Simulation summary

crystal; space group; case; theory; remark; result; observed
2H-WSe₂; -; +2.25% shear strain between [11-20] and [1-100]; HSE06 hybrid DFT; -; calculated smallest direct gap 1.928 eV; unstrained WSe2 (P63/mmc): smallest direct gap = 1.62 eV (spectroscopic ellipsometry)
LuAgS₂; I4₁md; -; LDA+U; -; calculated smallest direct gap 1.764 eV; -
BaLiBi; P6₃/mmc; -; DFT (PBEsol); -; calculated smallest direct gap 0.556 eV; -
MgCd₄O₅; I4/m; +2% uniaxial strain along [100], other dimensions held; r2SCAN meta-GGA; -; calculated smallest direct gap 1.561 eV; -
Zr3GeO8; I-42m; +1.6% uniaxial strain along [001], other dimensions held; HSE06 hybrid DFT; -; "calculated smallest direct gap 5.980 eV; E_strain 2.588 meV atom⁻¹; uniaxial stress (+ tensile, − compressive) 5.098 GPa"; -
SNF₃; Pnma; at 4 GPa; v2-sregTM; -; calculated smallest direct gap 4.874 eV; -
ZnS; Cmcm; -; HSE06 hybrid DFT; -; "calculated smallest direct gap 3.271 eV; harmonic mean of the directional hole effective masses 0.405 m0"; "ZnS (phase not stated): hole mass = 0.58 m_e (300 K, zincblende and wurtzite not distinguished); ZnS (sphalerite, F-43m): band gap = 3.6 eV (at Γ)"
Al₂IBr; C2/m; -; HSE06+D3(BJ); -; calculated smallest direct gap 1.343 eV; -
NaTiSe4; P21/c; +2% biaxial strain in the (010) plane; HSE06 hybrid DFT; -; "calculated smallest direct gap 1.850 eV; E_strain 3.276 meV atom⁻¹; average in-plane normal stress (+ tensile, − compressive) 1.018 GPa"; -
Tl2Te; P-3m1; +3% biaxial strain in the (0001) plane; r2SCAN meta-GGA; -; calculated smallest direct gap 1.206 eV; -
CdZrF6; P-31c; -1.5% biaxial strain in the (0001) plane, other dimensions held; HSE06 hybrid DFT; -; calculated smallest direct gap 8.134 eV; -
C₁₈H₁₂N₄; P1̄; -; r2SCAN+D3(BJ); doubtful: the cell isn't fully relaxed; calculated smallest direct gap 1.647 eV; -